First-principles data

perovskite KMgF3 in Pm-3m by r2SCAN => ion-clamped dielectric constant (r²SCAN) 2.04 [measured: electronic permittivity = 1.85 (single crystal, infrared reflectivity at room temperature)]